Computed values

Formula	Symmetry	Case	experimental value	Theory	Calculated energy band gap [eV]
InAlN2	P3m1, No. 156	at 20 GPa	Al0.5In0.5N (alloy, wurtzite, P63mc): optical gap 2.56 eV (film, sputtered on sapphire, degenerate n-type 10^20-10^21 cm-3, Burstein-Moss shifted)	DFT-PBE	1.25
CuBiTe2	P-4m2, No. 115	-	-	DFT-HSE06	0.00
CdHg6Se3Te4	R3m, No. 160	-	-	DFT-PBEsol	0.00
ZrSi5N8	Pm, No. 6	+3% biaxial (010) strain at constant perpendicular cell length	-	HSE06@PBE	3.53
In2B3N5	C2	-	-	PBE0	4.03
CSi5	P-6m2, No. 187	-	-	GFN1-xTB (tight binding)	0.00
ScPbPI2	P-6m2, No. 187	lattice parameters set to YPbPI2 values	-	DFT-r2SCAN	1.25
MoReS4	-	sheet, -3% biaxial strain in its plane	-	r²SCAN+SOC	0.00
InSbTe4	Cmmm, No. 65	-	-	PBE+D3(BJ)	0.00
NbTaV2O8	Pm, No. 6	(001) in-plane biaxial strain of +1%	-	DFT-PBE	0.00
Mo2SeS3	-	sheet	-	PW91	1.73
CdZnSe2	P-4m2, No. 115	-	CdZnSe2 (alloy, F-43m): band gap 2.1 eV (experimental value quoted from Adachi's 2009 compilation)	GW (G0W0 from PBE)	1.37
TiPd2Zn	P4/mmm	+2% biaxial strain in the (001) plane	-	RPBE	0.00
Nb3RuCN2	I4mm	at 6 GPa	-	LAK	0.00
alpha-Li3AlH6	-	+3% [0001] uniaxial strain	-	HSE06@PBE	4.45
Cd2ZnS3	I-4m2, No. 119	+1% [100] uniaxial strain	-	DFT-PBEsol	1.21